formula; space group; system; method; remark; result; observed
In3AlGa2P6; P31m; -; PET-OMAD-S (machine-learned potential); -; E_f -0.30 eV/atom; -
NbCr2Si6; C222; -; PBE; -; "crystallographic density D_x 5.196 g/cm3; mean nearest-neighbor separation 2.484 Å; a-axis length 4.609 Å; unit-cell parameter b 7.883 Å; unit-cell parameter c 6.428 Å; average distance from the Cr site to its 10 nearest neighbors 2.586 Å"; -
KLaSn2O6; P4/mmm; -; LDA; -; mean atomic volume 13.0 Å³/atom; -
InGaAlSb3; Cm; -; PBE; -; d_avg (Sb site to first-shell neighbours) 2.745 Å; -
γ-Si3N4; Fd-3m; +0.8% biaxial strain in the (110) plane; PBEsol; -; calculated lowest direct band-gap energy E_dir 3.131 eV; unstrained Si3N4 (cubic spinel, Fd-3m): band gap = 4.8 eV (powder, soft X-ray absorption and emission spectroscopy)
Ca4P2O; I4/mmm; +0.75% biaxial strain in the (110) plane; PET-OMAD-S (machine-learned potential); -; mean atomic volume 21.3 Å³/atom; -
GeSSe; P3m1; -0.8% biaxial strain in the (0001) plane; SevenNet-l3i5+D3(BJ) (machine-learned potential); -; frequency of the lowest Γ-point optical mode (negative values denote imaginary frequencies) 132.6 1/cm; -
Janus SnSSe; P3m1; -; PBE+D3(BJ); doubtful; static ε_r 18.3; -
LaYSc2O6; R32; -; PBE; -; E_f -3.44 eV/atom; -
RbCsMg2F6; P4/mmm; -; LDA; doubtful: it includes the strain energy of another functional's geometry; E_f -3.46 eV/atom; -
Ta2NbSi6; C222; -1.5% biaxial strain in the (001) plane; r²SCAN; -; "electronic DOS in a window of about ±0.2 eV centered on the Fermi energy 0.357 states/eV per atom; strain energy per atom 9.375 meV per atom; average in-plane stress (σ_xx + σ_yy)/2 (tensile > 0) -6.958 GPa"; -
Fe5Pt3Ni2; P4/mmm; +0.75% uniaxial strain along [100]; PET-OMat-S (machine-learned potential); -; "strain energy per atom 0.621 meV per atom; uniaxial stress (tension positive) 1.870 GPa"; -
In2Ga3AlSb6; Cm; -; mBJ; -; directionally averaged hole effective mass (harmonic mean) 0.137 m_0; -
VTaO4; P-4m2; on the lattice of ScTaO4; r²SCAN; -; maximum atom-resolved spin moment 1.866 μ_B; -
Na2SeO4; Fddd; -; PBE; -; mean atomic volume 14.6 Å³/atom; volume = 13.94 Å³/atom (diffraction)
In5GaSe5S; P3m1; +3% uniaxial strain along [1-100], other dimensions held; SevenNet-l3i5+D3(BJ) (machine-learned potential); -; "strain energy per atom 5.028 meV per atom; uniaxial stress (tension positive) 1.877 GPa"; -